Q: What does HSEsol give for α-quartz SiO2 in P3221?
A: The calculated Eg is 7.6 eV.
In the lab, it shows a band gap of 9.0 eV (quartz, approximate).

Q: What does HSE03 give for MoS4W in P-6m2?
A: The calculated Eg is 1.2 eV.
In experiments on MoS4W (alloy, P63/mmc), the band gap is 1.4 eV (photoluminescence at ambient conditions).